## Sr3Ru2O7 (I4/mmm), -4.5% uniaxial strain along [110]
PBEsol results
mean ε_trans: 1.406 %

## TiVP2 (Imm2), +2.4% (010) biaxial strain
r²SCAN results
average volume per atom: 14.8 Å3/atom

## RuCo2PdSi8 (P4/mmm)
MACE-MPA-0 (machine-learned potential) results
E_f: -0.37 eV/atom

## ordered Ge0.5Sn0.5TaC (P3m1)
PBE results
calculated energy gap: 0.00 eV

## CSi2 (Imm2)
PBE results
N(E) within ~0.2 eV of EF: 0.134 states/eV per atom

## alpha-PbO2-type tin dioxide
PBE results
remark: without LO-TO splitting
highest phonon wavenumber at q = 0 (without LO–TO splitting): 687 1/cm
measured: SnO2 (rutile, P42/mnm): highest zone-centre phonon = 779.5 cm⁻¹ (powder, 80 K, Raman spectroscopy)

## CaPbSn2O6 (Pmm2)
PBEsol results
calculated energy gap: 1.38 eV

## brannerite-type cadmium metavanadate (C2/m), +3% (010) biaxial strain
PET-OMat-S (machine-learned potential) results
total energy per atom referenced to zero strain: 5.758 meV/atom
mean in-plane normal stress in the tension-positive convention: 1.812 GPa

## ordered ScIn0.5Ga0.5O3 (R3), -2.25% (0001) biaxial strain
PBEsol results
length of lattice vector a: 5.181 Å
unit-cell parameter c: 14.31 Å
calculated density: 5.547 g cm⁻³
average nearest-neighbor distance ⟨dNN⟩: 1.996 Å
minimum first-shell coordination distance d_min of In: 2.092 Å
d_max from In to its first coordination shell: 2.241 Å

## Ba2YCu5S6 (C2/m), (100) plane strained biaxially by +1.5%, remaining dimensions unchanged
MACE-MPA-0 (machine-learned potential) results
total energy per atom referenced to zero strain: 3.899 meV/atom
mean in-plane normal stress in the tension-positive convention: 1.938 GPa

## LiNiO6Cl (P312)
PBE results
calculated density: 3.648 g cm⁻³
average nearest-neighbor distance ⟨dNN⟩: 1.768 Å
length of lattice vector a: 4.683 Å
unit-cell parameter c: 4.724 Å
⟨d⟩ from the Cl site to its 6 NNs: 1.688 Å

## ordered Mg0.5Zn0.5S (P-4m2)
LDA results
average volume per atom: 20.1 Å3/atom

## W2TaGeSi5 (Cm)
MACE-MPA-0 (machine-learned potential) results
average volume per atom: 14.1 Å3/atom

## ZrTi2W3N6 (P3m1)
LAK results
N(E) within ~0.4 eV of EF: 0.380 states/eV per atom

## HfWO5 (I4mm)
LDA results
calculated energy gap: 1.32 eV

## MnFeCo (I4mm), [100] axis strained uniaxially by +2%
PBE results
calculated energy gap: 0.00 eV

## RuFe3C4 (R3), (11-20) plane strained biaxially by -2.25%, remaining dimensions unchanged
GLLB-SC results
remark: doubtful
average electron effective mass: 1.43 mₑ

## TiWMo2Se6Te2 (Cm), +0.5% (100) biaxial strain
optB88-vdW results
N(E) within ~0.4 eV of EF: 0.351 states/eV per atom

## tin disulfide, 2D sheet, +3% in-plane biaxial strain
PBEsol results
VBM depth below vacuum: 6.95 eV

## α-silicon nitride, -0.75% (0001) biaxial strain
PBEsol results
lattice strain perpendicular to the (0001) planes: 0.443 %

## NbTi3Si8 (Pmm2), [100] axis strained uniaxially by -1%
PBEsol results
average volume per atom: 14.0 Å3/atom

## GaVCSn (P3m1), on the lattice of GaVCGe
PBE results
N(E) within ~0.2 eV of EF: 0.637 states/eV per atom
Fermi velocity averaged over the Fermi surface: 2.705 10⁵ m/s

## TiWO5 (Pm), -1% (001) biaxial strain
r²SCAN results
average volume per atom: 11.8 Å3/atom

## zinc-blende tin carbide (F-43m)
PBE results
remark: without LO-TO splitting
highest phonon wavenumber at q = 0 (without LO–TO splitting): 530 1/cm